First-principles data

Formula	Symmetry	Functional	Result	observed
Pu3As2N2	C2/m	r2SCAN	highest spin moment in any atom-centred sphere 4.01 μ_B	-
MnTeO3	Pnma	r²SCAN+U	highest spin moment in any atom-centred sphere 4.26 μ_B; mean spin-splitting energy over the uppermost 1 eV of the occupied bands 0.020 eV; mean spin-splitting energy over the first 1 eV of the unoccupied bands 0.046 eV; energy of the lowest competing magnetic order relative to the lowest altermagnetic order 2.9 meV per magnetic atom	-
WCrAl	Pnma	r2SCAN	highest spin moment in any atom-centred sphere 1.71 μ_B; energy of the lowest competing magnetic order relative to the lowest altermagnetic order -208 meV per magnetic atom	-
VWPt14	P4/mmm	r2SCAN	highest spin moment in any atom-centred sphere 1.41 μ_B	-
Ti5VGa6	Immm	r2SCAN	highest spin moment in any atom-centred sphere 1.05 μ_B	-
NiScGaO4	Imma	r²SCAN+U	highest spin moment in any atom-centred sphere 1.69 μ_B; energy of the lowest competing magnetic order relative to the lowest altermagnetic order -11 meV per magnetic atom	-
LiSr3IrO6	C2/c	r2SCAN	highest spin moment in any atom-centred sphere 0.80 μ_B; energy of the lowest competing magnetic order relative to the lowest altermagnetic order -5.0 meV per magnetic atom	-
CrTaO4	C2/m	r²SCAN+U	highest spin moment in any atom-centred sphere 2.38 μ_B	-
Sc8IrGa2	C2/m	r2SCAN	highest spin moment in any atom-centred sphere 0.46 μ_B	-
Rb2KPdO2	Pnnm	r²SCAN+rVV10	highest spin moment in any atom-centred sphere 0.46 μ_B; energy of the lowest competing magnetic order relative to the lowest altermagnetic order -2.1 meV per magnetic atom	-
Y3Fe2Si4	C2/m	r2SCAN	highest spin moment in any atom-centred sphere 2.09 μ_B	-
Sr2FeTeO6	P-1	r²SCAN+U	highest spin moment in any atom-centred sphere 3.40 μ_B	-
AgCrS2	R3m	r2SCAN	highest spin moment in any atom-centred sphere 2.76 μ_B	ordered moment 2.66 μB (for Cr, at 1.5 K, by neutron diffraction, on a powder)
Y2Fe2Si2C	C2/m	r2SCAN	highest spin moment in any atom-centred sphere 1.48 μ_B	-
MgNiP2O7	C2	r²SCAN+U	highest spin moment in any atom-centred sphere 1.74 μ_B	-
ScCo2Al	Fm-3m	r2SCAN	highest spin moment in any atom-centred sphere 0.65 μ_B	-
hexagonal Gd2O3	P-3m1	r2SCAN	highest spin moment in any atom-centred sphere 6.84 μ_B	-
Zr3Co2In7	Cmmm	r2SCAN	highest spin moment in any atom-centred sphere 0.86 μ_B	-
Cs2PaI5Br	I4mm	r²SCAN+rVV10	highest spin moment in any atom-centred sphere 0.98 μ_B	-
Ta3Mn8In	P3m1	r2SCAN	highest spin moment in any atom-centred sphere 3.02 μ_B	-
K7Fe5S10	C2/c	r²SCAN+rVV10	highest spin moment in any atom-centred sphere 3.37 μ_B; mean spin-splitting energy over the uppermost 1 eV of the occupied bands 0.012 eV; mean spin-splitting energy over the first 1 eV of the unoccupied bands 0.004 eV; energy of the lowest competing magnetic order relative to the lowest altermagnetic order -2.3 meV per magnetic atom	-
NaOs2Br8	P-1	r²SCAN+rVV10	highest spin moment in any atom-centred sphere 0.25 μ_B	-
Ta6WFe	I4/mmm	r2SCAN	highest spin moment in any atom-centred sphere 1.77 μ_B	-
AuV2Te6	C2/m	r²SCAN+rVV10	highest spin moment in any atom-centred sphere 1.87 μ_B	-
BaGd2ZnO5	Pnma	r2SCAN	highest spin moment in any atom-centred sphere 6.87 μ_B; energy of the lowest competing magnetic order relative to the lowest altermagnetic order -0.3 meV per magnetic atom	-
β-LiVO(AsO4)	-	r²SCAN+U	highest spin moment in any atom-centred sphere 0.72 μ_B; energy of the lowest competing magnetic order relative to the lowest altermagnetic order -3.4 meV per magnetic atom	-
V3Pd6Pt2	P-1	r2SCAN	highest spin moment in any atom-centred sphere 1.58 μ_B	-
YTi2In4	I4/mmm	r2SCAN	highest spin moment in any atom-centred sphere 0.97 μ_B	-
PbCo2V2O8	I4_1cd	r²SCAN+U	highest spin moment in any atom-centred sphere 2.59 μ_B; mean spin-splitting energy over the uppermost 1 eV of the occupied bands 0.022 eV; mean spin-splitting energy over the first 1 eV of the unoccupied bands 0.015 eV; energy of the lowest competing magnetic order relative to the lowest altermagnetic order 0.0 meV per magnetic atom	-
NpPS4	I4_1/acd	r2SCAN	highest spin moment in any atom-centred sphere 3.76 μ_B; mean spin-splitting energy over the uppermost 1 eV of the occupied bands 0.003 eV; mean spin-splitting energy over the first 1 eV of the unoccupied bands 0.013 eV	-
Cs3Hg2PdF9	P-3m1	r2SCAN	highest spin moment in any atom-centred sphere 1.35 μ_B	-
EuMnSbF	P4/nmm	r2SCAN	highest spin moment in any atom-centred sphere 6.73 μ_B	-